CsCl (Pm-3m): calculated and measured properties

Debye temperature: calculated: PBE+D3(BJ) 161.4 K; LDA 187.2 K; PET-MAD-S 1.6 (machine-learned potential) 243.7 K | lab: 175 K (from measurements near half the Debye temperature); 166 K; 174 K (CsCl structure, 0 K, calorimetric, low-temperature limit, low-temperature specific heat)
Bulk modulus: calculated: LDA 24.89 GPa; PBE+D3(BJ) 16.86 GPa; PET-MAD-S 1.6 (machine-learned potential) 26.13 GPa | lab: 18.2 GPa (CsCl type, 300 K, adiabatic); 17.3 GPa (CsCl structure, 300 K); 18 GPa (CsCl structure, 298 K, adiabatic)
C11: calculated: PBE+D3(BJ) 36.53 GPa; LDA 44.49 GPa; PET-MAD-S 1.6 (machine-learned potential) 57.74 GPa | lab: 36.44 GPa (single crystal, 298 K); 36.8 GPa (CsCl structure, 298 K, adiabatic); 36.4 GPa (cesium chloride)
Shear modulus: calculated: PBE+D3(BJ) 10.1 GPa; LDA 14.2 GPa; PET-MAD-S 1.6 (machine-learned potential) 23.62 GPa | lab: 10 GPa; 9.91 GPa (CsCl type, 293 K, Hill average from single-crystal constants, ultrasonic pulse); 10.03 GPa (CsCl type, 298 K, Hill average from single-crystal constants, ultrasonic pulse)
Formation energy: calculated: PBE+D4 -2.102 eV/atom; LDA -2.169 eV/atom | lab: -433 kJ/mol, or -2.244 eV/atom (formation enthalpy, CsCl type, 298 K); -442.8 kJ/mol, or -2.295 eV/atom (formation enthalpy, 298 K); -442.7 kJ/mol, or -2.294 eV/atom (formation enthalpy, cubic, 298 K)
Poisson's ratio: calculated: PET-MAD-S 1.6 (machine-learned potential) 0.153; PBE+D3(BJ) 0.25; LDA 0.26 | lab: 0.27 (cubic, polycrystal, 293 K); 0.266 (CsCl type, 298 K, Hill average from single-crystal constants, ultrasonic pulse); 0.264 (isotropic value compiled from measured elastic data); 0.265 (CsCl type, 286 K, Hill average from single-crystal constants, ultrasonic pulse)
Electronic dielectric constant: calculated: LDA 3.155; PBE 2.74 | lab: 2.6 (square of refractive index); 2.62 (square of refractive index); 2.67 (low temperature)
C12: calculated: LDA 15.08 GPa; PBE+D3(BJ) 7.02 GPa; PET-MAD-S 1.6 (machine-learned potential) 10.32 GPa | lab: 9.2 GPa (CsCl structure, single crystal, 298 K, adiabatic, ultrasonic); 8.82 GPa (CsCl type, single crystal, 298 K); 8.93 GPa (CsCl type, single crystal, 286 K, adiabatic)
Transverse speed of sound: calculated: LDA 1.781 km/s; PET-MAD-S 1.6 (machine-learned potential) 2.448 km/s; PBE+D3(BJ) 1.612 km/s | lab: 1.594 km/s (CsCl type, 286 K, Hill average from single-crystal constants, ultrasonic pulse); 1.586 km/s (CsCl type, 298 K, Hill average from single-crystal constants, ultrasonic pulse)
Young's modulus: calculated: PBE+D3(BJ) 25.26 GPa; PET-MAD-S 1.6 (machine-learned potential) 54.45 GPa; LDA 35.79 GPa | lab: 25 GPa (cubic, 293 K, polycrystal average from single-crystal data); 25.17 GPa (CsCl structure, polycrystal, 298 K, Voigt-Reuss-Hill average of single-crystal constants, from single-crystal elastic constants)